We ran PBE+D3 on a neutral Sb vacancy defect in rhombohedral Sb₂Se₃ (in the selenium-rich limit, using a cell of 35 atoms) (remark: doubtful: it includes the strain energy of another functional's geometry) and found that its energy of formation is 1.10 eV.

When a Sn-for-Al substitution (next to 2 P and 2 Sb) in ordered In₀.₅Al₀.₅As₀.₂₅P₀.₂₅Sb₀.₅ (Pmm2) (dopant: Sn, 12.5%) is calculated with GGA-PBE, the theoretical HOMO-LUMO gap is 0.000 eV.

We ran r²SCAN on ZrTiHfSe₄Te₂ (Cm) and found that its mean density of states in a window of roughly ±0.4 eV centred on EF is 0.203 states/eV per atom.

In experiments on MoGe2 (Pnma), the volume is 15.65 Å³/atom (diffraction). When tetragonal MoGe₂ is calculated with GGA-PBE, the mean atomic volume is 15.4 A^3/atom.

We ran GGA-PBEsol on NbScC₂ (R3̄m) and found that its mean atomic volume is 11.4 A^3/atom.

We ran LDA on ordered Mg₀.₅Zn₀.₅S (P4̄m2) and found that its mean atomic volume is 20.5 A^3/atom.

We ran GGA-PBE on the ordered Ga₀.₇₅Al₀.₂₅P₀.₅As₀.₅(010) surface (Cm) (6.0 Å thick film) and found that its theoretical electronic band gap is 0.42 eV.

In experiments on bulk Sb2Te3 (R-3m), the band gap is 0.28 eV. When a sheet of Sb2Te3 (R-3m) (2 layers) is calculated with HSE06+D3(BJ), the theoretical electronic band gap is 0.59 eV.

We ran r²SCAN on the ordered Cd₀.₅Hg₀.₅S₀.₅Se₀.₅(112̄0) surface (P3m1) (8.5 Å thick film) and found that its mean nearest-neighbour distance is 2.530 Å, its slab thickness between the outermost nuclei is 6.944 Å and its shortest interatomic distance is 2.478 Å.

When InAlN2 (Cm) is calculated with GGA-PBE, the mean Al–neighbor distance (4 nearest neighbors) is 1.937 Å.

We ran PET-MAD-S 1.6 (machine-learned potential) on the C40 NbSi₂(0001) surface (8.8 Å thick film) and found that its surface energy is 2.25 J/m^2.

We ran r2SCAN+D3(BJ)-ATM on a Ca-for-Y substitution (site 1 of 3) in Y₃LaO₆ (P3m1) (1 in every 12 substituted) and found that its total magnetic moment per cell is 1 μ_B and its largest single-site spin moment (m_max) is 0.260 μ_B.

When the IrNiGe(001) surface (P4/nmm) (18.3 Å thick film) is calculated with GGA-PBEsol, the surface energy is 1.82 J/m^2.

When the (11-20) surface of CdZnS2 (R3m) (9.9 Å film) is calculated with GGA-PBEsol, the electron affinity (EA) is 4.11 eV.

We ran GGA-PBEsol on TiWO₄ (I4̄m2) and found that its K0 is 195 GPa.

When MgSr (Pm3̄m) is calculated with LDA, the theoretical electronic band gap is 0.00 eV.

We ran PW91 on Al₃Ga₂InP₆ (Cm) (remark: doubtful: it includes the strain energy of another functional's geometry) and found that its formation enthalpy is -0.51 eV/atom.

We ran GGA-PBEsol on the PdCoFe(100) surface (I4mm) (5.8 Å thick film) and found that its WF is 4.69 eV.

We ran r2SCAN+rVV10 on a neutral In-on-As antisite in InAs (Imm2) (under +2.25% of biaxial strain in the (110) plane, 32-atom cell, As-rich) (remark: doubtful) and found that its energy of formation is 2.60 eV.

We ran GGA-PBE on a sheet of WS2 and found that its ionization potential (IP) is 5.72 eV.

As measured, ZnSe (F-43m) has an electron affinity of 4.09 eV (approximate value). We ran HSEsol on the (10-10) surface of wurtzite ZnSe (P63mc) (13.8 Å film) and found that its electron affinity (EA) is 3.65 eV.

We ran r²SCAN on Al₂GaP₂As (Imm2) and found that its theoretical electronic band gap is 1.82 eV.

In experiments on MgO (Fm-3m), the mean surface energy is 1 J/m² (298 K, in vacuum). When the wurtzite MgO(112̄0) surface (P6₃mc) (9.9 Å thick film) is calculated with rev-vdW-DF2 (remark: doubtful: it includes the strain energy of another functional's geometry), the surface energy is 1.53 J/m^2.

We ran r²SCAN on the (10-10) surface of AgHF2 (R-3m) (6.7 Å film) and found that its theoretical lowest direct band-gap energy E_dir is 0.993 eV.